Y₃PS₂ (space group Immm) was studied in DFT (PBEsol) (remark: without LO-TO splitting), where its highest Γ-point phonon frequency equals 323 cm^-1.

Ga₂In₂N₃Sb (space group R3m) (at 4 GPa) was studied in HSE12, where its atomic volume equals 16.6 Å3/atom.

Within HSE06 hybrid DFT, FeS (space group P6₃/mmc) is found to have an E_f of -0.07 eV/atom. Experimentally, FeS (pyrrhotite-α) has a formation enthalpy of -100 kJ/mol (298 K).

Within r²SCAN+D3(BJ), SrBi2O4 (space group C2/m) (-0.75% biaxial strain in the (100) plane) is found to have a unit-cell edge length a of 19.35 angstrom, a b-axis lattice constant of 4.296 angstrom, a unit-cell edge length c of 5.985 angstrom, a volumetric mass density of 7.618 g cm⁻³, an average nearest-neighbour interatomic distance of 2.128 angstrom and a shortest Bi–X distance (X in the first shell) of 2.010 angstrom. As measured, SrBi2O4 (C2/m) has a = 19.301, b = 4.356, c = 6.105 Å (X-ray powder diffraction, on the paper's own axes). As measured, unstrained SrBi2O4 (C2/m) has a density of 7.392 g/cm³ (from XRD lattice parameters).

InAuBa (space group P-6m2) was studied in r2SCAN meta-GGA, where its in-plane ρλ product equals 17.41 10⁻¹⁶ Ω m² and its bulk resistivity × MFP, c direction equals 14.13 10⁻¹⁶ Ω m².

Within SevenNet-l3i5 (machine-learned potential), In₂Cd₃O₆ (space group R3m) is found to have an isotropic shear modulus μ (Hill approximation) of 25.31 GPa, a Hill-averaged Young's modulus of 70.79 GPa, an elastic modulus C11 of 155.6 GPa, an elastic modulus C12 of 112.2 GPa, an elastic modulus C13 of 84.12 GPa and an elastic modulus C33 of 176.2 GPa.

GaAlBa₄Te₈ (space group Pm) was studied in rev-vdW-DF2, where its density of states within about 0.4 eV of the Fermi energy equals 0.110 states/eV per atom.

CuSr₂LiO₄ (space group P4/mmm) was studied in HSE06 hybrid DFT, where its calculated direct band gap equals 2.305 eV.

Within SevenNet-0 (machine-learned potential), Pb₄S₂SeTe (space group P4mm) is found to have an atomic volume of 30.3 Å3/atom.

Within WC, LaAuZnAs2 (space group P3m1) is found to have a calculated band-gap energy of 0.00 eV.

NiTiGe (space group Pnma) (-1.5% biaxial strain in the (001) plane) was studied in rev-vdW-DF2, where its elastic strain energy equals 5.597 meV per atom and its average in-plane stress (tensile positive) equals -4.301 GPa.

AuAg (space group C2/m) was studied in HSE06 hybrid DFT, where its atomic volume equals 17.5 Å3/atom.

Within r2SCAN meta-GGA, Al₂Zn₄Ba₂SiGe (space group Amm2) (-2.25% uniaxial strain along [001]) is found to have a unit-cell edge length a of 6.383 angstrom, a b-axis lattice constant of 6.419 angstrom, a unit-cell edge length c of 10.52 angstrom, a volumetric mass density of 5.322 g cm⁻³, an average nearest-neighbour interatomic distance of 2.744 angstrom and a shortest Ge–X distance (X in the first shell) of 2.599 angstrom.

Within r²SCAN-L, InAl4AsPSb3 (space group Cm) (remark: doubtful) is found to have a directional harmonic mean hole mass ⟨1/mh*⟩⁻¹ of 0.229 m0.

IrCoLa₂Ge₂ (space group P-4m2) was studied in PET-OMat-S (machine-learned potential), where its atomic volume equals 21.7 Å3/atom.

TiAl4 (space group R-3m) was studied in optB88-vdW, where its density of states within about 0.2 eV of the Fermi energy equals 0.562 states/eV per atom.

Within HSE12s, Au₂BaSiSe₂Te₂ (space group C2) is found to have a calculated band-gap energy of 1.52 eV.

Se₂PtS₆ (space group C2/m) was studied in r²SCAN+D3(BJ), where its calculated band-gap energy equals 0.86 eV.

Within GW (G0W0@HSE06), Ag2BiSbSe4 (space group P2/m) is found to have a calculated band-gap energy of 0.33 eV.

Within SevenNet-0 (machine-learned potential), NiPt₂CoSi₂ (space group R3m) (remark: doubtful: it relaxed to a cell whose proportions differ from the given one's by over 8%) is found to have an E_f of -0.52 eV/atom.

Within HISS+SOC, SnAg₂In₂Sb (space group P4mm) is found to have an atomic volume of 24.1 Å3/atom.

AuMoTa₂ (space group Fm-3m) was studied in HSE06 hybrid DFT, where its calculated band-gap energy equals 0.00 eV.

Within r2SCAN meta-GGA, BaZrS3 (space group Cmmm) is found to have a calculated band-gap energy of 0.94 eV. In experiments on BaZrS3 (distorted perovskite, Pnma), the band gap is 1.81 eV (ceramic, 300 K, photoluminescence).

Cd₂CaRb₂O₄ (space group C2/m) was studied in r2SCAN meta-GGA (remark: without LO-TO splitting), where its highest Γ-point phonon frequency equals 506 cm^-1.

TaZr₃C₂N₂ (space group R-3m) (+3% biaxial strain in the (0001) plane, other dimensions held) was studied in PET-OMat-S (machine-learned potential), where its elastic strain energy equals 36.78 meV per atom and its average in-plane stress (tensile positive) equals 15.19 GPa.

Within HSE06 hybrid DFT, Pb₅SrTe₆ (space group C2/m) (at 1.5 GPa) is found to have a lowest zone-center optical phonon frequency (negative if imaginary) of 36.62 cm^-1.

3R graphite (C) was studied in r²SCAN+rVV10, where its atomic volume equals 8.7 Å3/atom. In the lab, it shows a volume of 8.74 Å³/atom (diffraction).

In₅As₄Sb (space group I-4) was studied in MS-B86bl (remark: doubtful: it includes the strain energy of another functional's geometry), where its E_f equals -0.20 eV/atom.

Be₂Si₂As₃P (space group C2) was studied in DFT (PBEsol), where its directional harmonic mean hole mass ⟨1/mh*⟩⁻¹ equals 0.256 m0, its isotropic shear modulus μ (Hill approximation) equals 61.41 GPa, its Hill-averaged Young's modulus equals 148.8 GPa, its Γ-point frequency of the computational cell's topmost phonon branch equals 575.4 cm^-1, its alloy formation enthalpy from the I-42d parent compounds BeSiP₂ and BeSiAs₂ equals 3.423 meV per atom and its Poisson's ratio (Voigt–Reuss–Hill average) equals 0.212.

InGa3As4 (space group Pmm2) (-1% biaxial strain in the (010) plane) was studied in HISS, where its lowest zone-center optical phonon frequency (negative if imaginary) equals 65.20 cm^-1.

Within DFT (PBEsol), Al₃Sc₅N₈ (space group P4mm) is found to have an isotropic shear modulus μ (Hill approximation) of 168.5 GPa, a Hill-averaged Young's modulus of 402.7 GPa, an elastic modulus C11 of 403.8 GPa, an elastic modulus C12 of 111.0 GPa and an elastic modulus C13 of 130.6 GPa.

Within PET-OMat-S (machine-learned potential), Al₃GaAs₄ (space group P-43m) is found to have an atomic volume of 23.6 Å3/atom.